1. hexagonal Zn6Pt3La2 (space group P-62m): r²SCAN volume 19.1 Å³ per atom
2. MnPdAu2 (space group P4/mmm): r²SCAN volume 16.4 Å³ per atom
3. SrCaPdGa (space group Amm2): r²SCAN volume 27.7 Å³ per atom
4. tetragonal Sn3NaK3Se8 (space group P4/nbm): r2SCAN+rVV10 volume 30.0 Å³ per atom
5. orthorhombic SnNiCeH (space group Pnma): r²SCAN volume 16.8 Å³ per atom [lab value: SnNiCeH (Pna21): volume = 16.80 Å³/atom (diffraction)]
6. hexagonal Zr2Sc3Sb3 (space group P6_3/mcm): r²SCAN volume 22.9 Å³ per atom
7. orthorhombic AgPd14Rh (space group Amm2): r²SCAN volume 15.1 Å³ per atom
8. tetragonal Sr11Ba (space group P4/mmm): r²SCAN volume 58.2 Å³ per atom
9. Ca2Pt7Ga12 (space group P-6): r²SCAN volume 17.1 Å³ per atom
10. orthorhombic NpCuTlSe3 (space group Cmcm): r2SCAN+rVV10 volume 25.7 Å³ per atom
11. TlSmP2Se6 (space group P21): r2SCAN+rVV10 volume 26.2 Å³ per atom
12. tetragonal ZnPt6Rh2 (space group P4_2/mnm): r²SCAN volume 14.7 Å³ per atom